calcium zinc oxide (CaZnO2) (space group R-3m) by HSE → calculated VBM–CBM gap 4.47 eV
GeW2O6 (space group P2_1/c) by r2SCAN+U → calculated VBM–CBM gap 0.59 eV
bismuth sulphide (space group R-3m) by DD-r2SCANH with spin-orbit coupling → calculated VBM–CBM gap 0.75 eV; vs observed: Bi2S3 (phase not stated): band gap 1.3 eV (direct, approximate)
Ga6TeSe4S4 (space group Pmmn) by DD-RSH-CAM with spin-orbit coupling → calculated VBM–CBM gap 1.89 eV
disilicon dinitride oxide (space group Cmc2_1) by GW (G0W0@r2SCAN) → calculated VBM–CBM gap 7.63 eV
rubidium scandium sulfide (RbScS2) (space group R-3m) by HSE → calculated VBM–CBM gap 2.81 eV
calcium tungsten nitride (CaWN2) (space group P6_3/mmc) by HSE → calculated VBM–CBM gap 0.66 eV
VO(PO4) (space group P4/n) by DD-r2SCANH → calculated VBM–CBM gap 4.43 eV
Sr4GeSiB4O14 (space group P1) by G0W0 with spin-orbit coupling → calculated VBM–CBM gap 7.38 eV
indium lead antimonide (In8PbSb) (space group P4/m) by r²SCAN → calculated VBM–CBM gap 0.00 eV
molybdenum iron gallium nitride (Mo3Fe2GaN) (space group Fd-3m) by r²SCAN → calculated VBM–CBM gap 0.00 eV
Al2SiO5 (space group I4_1/amd) by r²SCAN → calculated VBM–CBM gap 6.39 eV; vs observed: Al2SiO5 (Pnma): band gap 9.1 eV (single crystal, XPS valence edge plus core-level electron energy loss onset)
LuAuSi (space group F-43m) by HSE → calculated VBM–CBM gap 0.43 eV
Rb4NaLu3Ta2O12 (space group P2) by r2SCANh → calculated VBM–CBM gap 5.01 eV
barium strontium titanium oxide (BaSr3Ti4O12) (space group P4/mmm) by HSE → calculated VBM–CBM gap 3.31 eV; vs observed: Ba0.25Sr0.75TiO3 (alloy, Pm-3m): band gap 3.4 eV (film, UV-vis spectrophotometry)
Li2NiSi (space group P42/mmc) by r²SCAN → calculated VBM–CBM gap 0.00 eV
rubidium tin phosphide (Rb5SnP3) (space group Pnma) by r2SCANh → calculated VBM–CBM gap 1.41 eV
copper beryllium gallium oxide (CuBe3GaO5) (space group R3m) by HSE → calculated VBM–CBM gap 3.76 eV
α-divanadium pentoxide by r²SCAN → calculated VBM–CBM gap 2.20 eV; vs observed: band gap 2.23 eV
copper gallium fluoride (CuGaF4) (space group P2_1/c) by HSE → calculated VBM–CBM gap 2.84 eV
Cu2ZnGe (space group Fm-3m) by r²SCAN → calculated VBM–CBM gap 0.00 eV
ordered Zr0.5Ti0.5O2 (space group P2/c) by HSE → calculated VBM–CBM gap 4.74 eV; vs observed: Zr0.5Ti0.5O2 (alloy, Pbcn): band gap 3.65 eV (diffuse reflectance at room temperature)
Zn2InGaAs2S2 (space group Pm) by HSE → calculated VBM–CBM gap 1.32 eV
NaLaSn2(P2S6)2 (space group P1), no spin by r²SCAN → calculated VBM–CBM gap 2.43 eV
cesium silver sulfide (CsAg3S2) (space group P-3m1) by HSE → calculated VBM–CBM gap 3.01 eV
thorium dinitride (space group I4/mmm) by r²SCAN → calculated VBM–CBM gap 0.00 eV
La3BiO3Se3 (space group R-3m) by r2SCAN+rVV10 → calculated VBM–CBM gap 1.52 eV
ZnTl2SiP4 (space group I-42m) by HSE → calculated VBM–CBM gap 1.22 eV
magnesium tantalum sulfide (MgTa2S4) (space group Pnnm) by HSE → calculated VBM–CBM gap 0.88 eV
thallium(I) orthovanadate (space group Imm2) by HSE → calculated VBM–CBM gap 3.15 eV
Ca3Al2Ge3O12 (space group C2) by HSE → calculated VBM–CBM gap 5.15 eV; vs observed: Ca3Al2Ge3O12 (garnet, Ia-3d): optical gap 6.0 eV (approximate, absorption edge near 210 nm, diffuse reflectance)
Mn4Co3Ni intermetallic (space group Im-3m) by r²SCAN → calculated VBM–CBM gap 0.00 eV